Computed values

Calculations on monoclinic ordered Ba0.5Sr0.5P2O6 [P2/m] with MACE-MPA-0+D3(BJ) (machine-learned potential) yield a bulk modulus of 141 GPa.

With DFT-PBEsol, we obtain for monoclinic Al2N4ScY [P2/m] (lattice parameters set to ScInAl2N4 values) a bulk modulus of 255 GPa.

With PET-OMAD-S (machine-learned potential), we obtain for orthorhombic ordered Ga0.5Al0.5Sb [Pmc2_1] a bulk modulus of 49 GPa.

With DFT-PBE, we obtain for tetragonal As2Ga3Sb [I-4m2] (remark: doubtful: the k-mesh, or the interpolation on it, may be too coarse) a bulk modulus of 56 GPa.

With PET-OMAD-S (machine-learned potential), we obtain for rhombohedral ordered Sc0.8Ga0.2N [R-3m] a bulk modulus of 193 GPa.

Calculations on rhombohedral C5Si3Ti2 [R3m] with SevenNet-l3i5+D3(BJ) (machine-learned potential) yield a bulk modulus of 163 GPa.

With PET-OMat-S (machine-learned potential), we obtain for Cs2MnFeS4 [Imm2] (remark: not the ground state) a bulk modulus of 15 GPa.

With DFT-PBE, we obtain for defect chalcopyrite Ga2HgSe4 a bulk modulus of 31 GPa. When it is measured, the bulk modulus is 39 GPa (powder, high-pressure XRD to 13.2 GPa in methanol-ethanol).

With SevenNet-0 (machine-learned potential), we obtain for rhombohedral ordered ZnIn1.5Al0.5O4 [R-3m] a bulk modulus of 145 GPa.

With Stillinger-Weber (force field), we obtain for trigonal Hg6S5Se [P3m1] a bulk modulus of 65 GPa.

With MACE-MPA-0 (machine-learned potential), we obtain for cubic CuIn2O4 [Fd-3m] a bulk modulus of 110 GPa.

Calculations on monoclinic AsGa3In3Sb5 [Cm] with PET-OMAD-S (machine-learned potential) yield a bulk modulus of 47 GPa.

With PET-OMAD-S (machine-learned potential), we obtain for AgSrAs [P42/mmc] a bulk modulus of 38 GPa.

Calculations on monoclinic Ag2CuNi3Sn2 [Pm] with MACE-MPA-0 (machine-learned potential) yield a bulk modulus of 108 GPa.

Calculations on CsCl-type AlNi with DFT-PBEsol yield a bulk modulus of 174 GPa. When it is measured, the bulk modulus is 158 GPa.

Calculations on orthorhombic ordered Si0.5Ge0.5 [Pmm2] with DFT (LDA) yield a bulk modulus of 86 GPa.